First-principles data

## Ga4AlPAs4 in R3m, #160, +1% (0001) biaxial strain
GGA-PBEsol results
volume: 22.5 Å³/atom

## Sr2HfTaO6 in P4/mmm, #123
PET-OMat-S (machine-learned potential) results
volume: 13.8 Å³/atom

## Ge2SbAuTe5 in P3m1, -2% biaxial strain in the (0001) plane
rev-vdW-DF2 results
volume: 27.2 Å³/atom

## Mg3MnO4 in C2/m
PET-OMat-S (machine-learned potential) results
volume: 10.1 Å³/atom

## MgAl2 in Fd-3m, #227
GGA-PBEsol results
volume: 18.5 Å³/atom

## wurtzite InAs in P63mc, +2% biaxial strain in the (0001) plane
GFN1-xTB (tight binding) results
volume: 28.8 Å³/atom
observed: unstrained InAs (F-43m): volume = 27.79 Å³/atom (diffraction)

## AgLaO2 in R-3m
GGA-PBEsol results
volume: 15.1 Å³/atom

## CuZnSn2O6 in R3, #146
r²SCAN results
volume: 11.3 Å³/atom

## Co3Ni2Pd in P-3m1
rev-vdW-DF2 results
volume: 11.5 Å³/atom

## CuCd3 in Pm-3m
PET-OMat-S (machine-learned potential) results
volume: 19.1 Å³/atom

## antifluorite magnesium silicide
GGA-PBEsol results
volume: 21.4 Å³/atom
observed: volume = 21.22 Å³/atom (diffraction)

## YScIn2N4 in Cm, #8, -1% (100) biaxial strain
r²SCAN results
volume: 12.7 Å³/atom